TiCoCuSb (space group I4<sub>1</sub>/amd) was studied in DFT-PBE, where its volume equals 15.8 Å³/atom.
Within DFT-PBEsol, SnSi7Ge8 (space group Pm) (-2% biaxial strain in the (100) plane) is found to have a volume of 21.5 Å³/atom.
fluorite-type Al2Cu (space group Fm-3m) (-1.5% biaxial strain in the (001) plane) was studied in PET-OMat-S (machine-learned potential), where its volume equals 15.8 Å³/atom. Experiment gives unstrained Al2Cu (I4/mcm) a volume of 14.96 Å³/atom (diffraction).
ordered Mg<sub>0.5</sub>Zn<sub>0.5</sub>Sn<sub>0.5</sub>Si<sub>0.5</sub>O<sub>3</sub> (space group R3) was studied in DFT-PBE, where its volume equals 10.4 Å³/atom.
Within DFT-PBE, In<sub>2</sub>Ga<sub>4</sub>PAs<sub>5</sub> (space group Pm) (+1.6% equibiaxial strain in (001)) is found to have a volume of 25.7 Å³/atom.
Hf<sub>3</sub>NbN<sub>4</sub> (space group Pm-3m) was studied in DFT-PBE, where its volume equals 11.4 Å³/atom.
ordered Hf<sub>0.125</sub>Ti<sub>0.875</sub>Si (space group Pmmm) (uniaxial [010] strain of -1.6%) was studied in DFT-PBEsol, where its volume equals 14.4 Å³/atom.
GaAlNP (space group P3m1) (uniaxial [0001] strain of +1%) was studied in DFT (LDA), where its volume equals 14.9 Å³/atom.
CuSe2 (space group Pnnm) (-0.8% biaxial strain in the (001) plane) was studied in DFT-PBEsol, where its volume equals 18.7 Å³/atom. Experimentally, unstrained CuSe2 (Pnnm) has a volume of 20.40 Å³/atom (diffraction).
Within rigid-ion Morse (force field), TiGe<sub>3</sub>O<sub>8</sub> (space group C2/m) (+2% equibiaxial strain in (010)) is found to have a volume of 9.9 Å³/atom.
Within PET-OMAD-S (machine-learned potential), YScAl<sub>2</sub>N<sub>4</sub> (space group Pmm2) is found to have a volume of 10.6 Å³/atom.
ordered CdS<sub>0.5</sub>Se<sub>0.5</sub> (space group R3m) was studied in SevenNet-l3i5 (machine-learned potential), where its volume equals 28.0 Å³/atom.